When trigonal Te in P3₁21, trigonal is calculated with DFT-PBE, the cell parameter along the c axis is 5.959 Å and the density is 6.156 g cm⁻³. When it is measured, a = 4.45, c = 5.88 Å (A8) and the density is 6.24 g/cm³ (hexagonal-rhombohedral, metallic).
We ran r²SCAN+rVV10 on WMo3O12 in Pm (+1.2% biaxial strain in the (001) plane) (remark: without LO-TO splitting) and found that its highest Γ-point phonon frequency is 1060 cm-1.
When ordered Mg₀.₂₅Zn₀.₇₅O in P-43m, cubic (-3% uniaxial strain along [001]) is calculated with DFT-HSE06, the calculated electronic band gap is 2.88 eV. In experiments on Mg0.25Zn0.75O (alloy, P63mc), the band gap is 3.83 eV (film, optical absorption).
We ran DFT-PBE on L12 MnPd₃ in Pm-3m, cubic and found that its density is 10.30 g cm⁻³, its mean nearest-neighbour distance is 2.773 Å, its unit cell dimension a is 3.921 Å and its average nearest-neighbor distance at the 12-coordinate Pd site is 2.773 Å.
When HfS₆SnZr in P3m1, trigonal (+2% biaxial strain in the (0001) plane) is calculated with PBE+D3(BJ), the volume per atom is 22.6 Å3/atom.
We ran DFT (LDA) on Fe3Ni3Se8 in C2/m (-1.5% biaxial strain in the (001) plane) and found that its D(E) averaged from about 0.4 eV below to about 0.4 eV above EF is 0.817 states/eV per atom, its DOS spin polarization near EF is -9.77 %, its maximum local spin moment is 0.622 μB, its energy relative to the unstrained structure is 4.730 meV/atom and its ⟨σ∥⟩ (tension positive) is -3.416 GPa.
We ran DFT-PBEsol on ordered W₀.₂₅Mo₀.₇₅S₀.₇₅Te₁.₂₅ in Pm, monoclinic (+1.6% biaxial strain in the (001) plane) and found that its hole conductivity effective mass (directional harmonic mean) is 1.286 m_e.
When ZrPd6Ge3Si3 in P-6m2 is calculated with PW91, the D(E) averaged from about 0.4 eV below to about 0.4 eV above EF is 0.487 states/eV per atom.
We ran MACE-MPA-0+D3(BJ) (machine-learned potential) on GeHfO₈Sn₂ in P2/m, monoclinic and found that its formation energy from the elements is -2.34 eV per atom.
When tetragonal OPb is calculated with GW (G0W0 from PBE), the calculated electronic band gap is 1.81 eV. As measured, OPb (P4/nmm) has a band gap of 1.9 eV (litharge (α, tetragonal)).
We ran HSE06@PBE on a two-dimensional (2D) nanosheet of Sb₂SeTe₂ (+3% uniaxial strain along a shortest lattice vector, other dimensions held) and found that its electron affinity is 4.50 eV.
When Cr₂FeS₄ in Fd-3m, cubic (+2.4% uniaxial strain along [110]) is calculated with SevenNet-0 (machine-learned potential), the energy relative to the unstrained structure is 1.545 meV/atom and the uniaxial stress σ (positive in tension) is 1.265 GPa.
When ordered W₀.₅Mo₀.₅S₂ in Pm, monoclinic is calculated with rev-vdW-DF2 (remark: doubtful), the average electron effective mass is 0.64 m_e.
When AuGaMn₂ in P4/mmm, tetragonal is calculated with MACE-MPA-0 (machine-learned potential), the formation energy from the elements is -0.05 eV per atom.
We ran DFT-PBE on AgTa₃W₄ in Pm, monoclinic (+0.5% uniaxial strain along [010]) and found that its D(E) averaged from about 0.2 eV below to about 0.2 eV above EF is 0.713 states/eV per atom, its energy relative to the unstrained structure is 0.242 meV/atom and its uniaxial stress σ (positive in tension) is 1.065 GPa.
We ran DFT-PBEsol on BiLiPtRh in F-43m, cubic and found that its density is 13.05 g cm⁻³, its mean nearest-neighbour distance is 2.769 Å, its unit cell dimension a is 6.395 Å and its average nearest-neighbor distance at the 8-coordinate Pt site is 2.769 Å.
When CuPtZr₂ in P4/mmm, tetragonal is calculated with PET-OMat-S (machine-learned potential), the polycrystalline shear modulus in the Voigt-Reuss-Hill approximation is 26.55 GPa, the VRH Young's modulus is 74.82 GPa, the stiffness matrix element C11 is 160.9 GPa, the stiffness matrix element C12 is 128.5 GPa, the stiffness matrix element C13 is 125.0 GPa and the stiffness matrix element C33 is 156.2 GPa.
When Ga3N2P in P3m1 is calculated with DFT-PBE, the D(E) averaged from about 0.4 eV below to about 0.4 eV above EF is 0.061 states/eV per atom.
When Ag₃Cu₂NiSn₂ in Pm, monoclinic is calculated with DFT-PBE, the D(E) averaged from about 0.2 eV below to about 0.2 eV above EF is 0.385 states/eV per atom.
When Al₂Ga in P-3m1, trigonal is calculated with DFT-PBEsol, the min. optical phonon freq. at Γ (imag. as negative) is 70.36 cm-1.
We ran GFN1-xTB (tight binding) on a two-dimensional (2D) nanosheet of Pt₄Se₁₀Sn and found that its calculated electronic band gap is 1.04 eV.
When cubic O₃SnSr is calculated with revPBE, the calculated electronic band gap is 0.34 eV. In experiments on O3SnSr (Pnma), the optical gap is 3.88 eV (298 K, direct allowed, undoped sample, UV-visible absorption).
When ZrMoN2 in P4/mmm is calculated with MACE-MPA-0 (machine-learned potential), the volume per atom is 11.3 Å3/atom.
When SnSi3O8 in C2 is calculated with rigid-ion Morse (force field), the volume per atom is 14.8 Å3/atom.